Computed values

Ga$_2$InN$_3$ in I$\bar{4}$m2, +2% biaxial strain in the (001) plane, other dimensions held by GFN1-xTB (tight binding) -> energy relative to the unstrained cell 6.884 meV/atom, mean in-plane stress, positive in tension 3.706 GPa
MoSi2-type Hf2Cu in I4/mmm by GGA-PBEsol -> density of states within about 0.2 eV of the Fermi level 0.490 states/eV per atom, mean Fermi velocity 4.003 10⁵ m/s, melting point 1513 K; vs experiment: melting point = 1583 K
ordered PbW$_{0.5}$Mo$_{0.5}$O$_4$ in I$\bar{4}$, +3% biaxial strain in the (100) plane, other dimensions held by PET-OMat-S (machine-learned potential) -> energy relative to the unstrained cell 10.75 meV/atom, mean in-plane stress, positive in tension 3.043 GPa
NbTaCN in P3m1 by PET-OMat-S (machine-learned potential) -> shear modulus (Hill average) 41.43 GPa, Young's modulus (Hill average) 116.8 GPa, elastic constant C11 253.0 GPa, elastic constant C12 176.9 GPa, elastic constant C13 192.6 GPa, elastic constant C33 337.0 GPa
MnBaO$_3$ in P6$_3$mc by PBEsol+U -> largest spin moment on one atom 2.708 μB; vs experiment: MnBaO3 (P63/mmc): ordered moment = 1.31 μB (for Mn, 1.7 K, neutron powder diffraction)
SnTiS$_3$Se in P3m1 by PET-OMAD-S+D3(BJ) (machine-learned potential) -> shear modulus (Hill average) 31.18 GPa, Young's modulus (Hill average) 77.52 GPa, elastic constant C11 132.5 GPa, elastic constant C12 32.20 GPa, elastic constant C13 20.17 GPa, elastic constant C33 68.69 GPa
TaNbC2 in P-6m2, at 3 GPa by RPBE -> density of states at the Fermi level 0.372 states/eV per atom, mean Fermi velocity 5.324 10⁵ m/s
NiPt$_2$PdSi$_4$ in Pm, +3% shear strain between [001] and [100] by r²SCAN -> density of states within about 0.2 eV of the Fermi level 0.260 states/eV per atom, energy relative to the unstrained cell 4.467 meV/atom, shear stress 3.354 GPa
ordered Ge$_{0.125}$Si$_{0.875}$ in Pm by GFN1-xTB (tight binding) -> volume 22.3 Å³ per atom
ordered W$_{0.5}$Mo$_{0.5}$Se$_2$ in P$\bar{6}$m2, -0.75% uniaxial strain along [0001] by TASK -> calculated smallest direct gap 1.473 eV; vs experiment: unstrained W0.5Mo0.5Se2 (alloy, P63/mmc): smallest direct gap = 1.56 eV (optical absorption at room temperature)
InAlP2 in P-4m2 by HSE -> calculated band gap 2.35 eV; vs experiment: In0.5Al0.5P (zincblende random alloy, F-43m): smallest direct gap = 2.6 eV (film, low-temperature optical absorption)
LaAu3SiAl in P2/m, -3% uniaxial strain along [100] by PET-MAD-S 1.6 (machine-learned potential) -> energy relative to the unstrained cell 6.121 meV/atom, uniaxial stress, positive in tension -3.441 GPa
Bi$_4$Ni$_3$Nd$_3$ in I$\bar{4}$3d by GGA-PBE -> lattice constant a 9.867 Å
violarite (FeNi2S4) in Fd-3m by GGA-PBEsol -> volume 14.1 Å³ per atom; vs experiment: volume = 15.14 Å³/atom (diffraction)
PbCdSSe in R3m by PET-MAD-S 1.6 (machine-learned potential) -> shear modulus (Hill average) 23.40 GPa, Young's modulus (Hill average) 62.29 GPa, elastic constant C11 89.43 GPa, elastic constant C12 48.07 GPa, elastic constant C13 46.52 GPa, elastic constant C33 91.44 GPa
ordered PtSi$_{0.5}$Ge$_{0.5}$ in Pmc2$_1$ by GGA-PBE -> longest distance from Si to its first shell of neighbours 2.992 Å
CdFeSb₂S₂ in No. 6 by LDA -> volume 19.7 Å³ per atom
BaIn2Te4, sheet, on the lattice of BaBi2Te4 by r²SCAN -> electron affinity 5.09 eV
Mn$_3$VCu$_4$O$_8$ in C2/m by PBE+U -> lattice constant a 11.44 Å, lattice constant b 5.940 Å, lattice constant c 6.098 Å, β of the conventional cell 122.1 °
defect chalcopyrite CdAl2S4 in I-4, +2.4% biaxial strain in the (110) plane, other dimensions held by PBE0@PBE -> calculated smallest direct gap 4.444 eV; vs experiment: unstrained CdAl2S4 (I-4): band gap = 3.82 eV (single crystal, 295 K, transmittance and reflectance)
ordered Hf$_{0.5}$Ti$_{0.5}$O$_2$ in P2$_1$/c by SevenNet-l3i5+D3(BJ) (machine-learned potential) -> volume 11.5 Å³ per atom
Ag$_2$AlBZrO$_6$ in R3m by RPBE -> calculated smallest direct gap 0.999 eV
WTeSe, sheet by GGA-PBE -> ionization energy 4.81 eV
Ga$_2$InYO$_6$ in Cm by GGA-PBE -> formation energy -2.12 eV per atom
niggliite (SnPt), -1% uniaxial strain along [1-100] by MACE-MPA-0 (machine-learned potential) -> energy relative to the unstrained cell 0.504 meV/atom, uniaxial stress, positive in tension -0.771 GPa
Mg$_2$SrN$_2$ in P4mm, -1% uniaxial strain along [100] by GGA-PBEsol -> lowest optical phonon at the zone centre (negative if imaginary) 58.82 cm⁻¹, mean electronic relative permittivity 5.677, long-wavelength refractive index (mean over directions) 2.383
B2 IrY by SevenNet-0 (machine-learned potential) -> shear modulus (Hill average) 29.98 GPa, Young's modulus (Hill average) 83.27 GPa, elastic constant C11 154.8 GPa, elastic constant C12 110.0 GPa, elastic constant C44 36.42 GPa, Poisson's ratio (Hill average) 0.389
ordered In$_{0.5}$Sc$_{0.5}$N in P3m1 by GGA-PBEsol -> density 5.386 g/cm³, mean distance to the nearest neighbour 2.113 Å, lattice constant a 3.614 Å, lattice constant c 20.47 Å, mean distance from the Sc site to its 4 nearest neighbours 2.101 Å
ordered Sn$_{0.5}$Si$_{0.5}$O$_2$ in Pmn2$_1$ by GGA-PBEsol -> volume 10.0 Å³ per atom
ordered MoS$_{0.25}$Se$_{0.25}$Te$_{1.5}$, sheet, -1.5% biaxial strain in its plane by GGA-PBEsol -> mean distance to the nearest neighbour 2.605 Å, height between the outermost atoms 10.88 Å, shortest distance from Te to its first shell of neighbours 2.680 Å, longest distance from Te to its first shell of neighbours 2.790 Å
ordered Ga$_{0.6}$Al$_{0.4}$P$_{0.4}$As$_{0.6}$ in Imm2 by GGA-PBE -> lattice constant a 3.995 Å, lattice constant b 19.96 Å, lattice constant c 5.643 Å, density 4.058 g/cm³, mean distance to the nearest neighbour 2.417 Å
CdGeAs$_2$ in Cm by r²SCAN (remark: doubtful: it includes the strain energy of another functional's geometry) -> energy relative to the I-42d order 131.0 meV/atom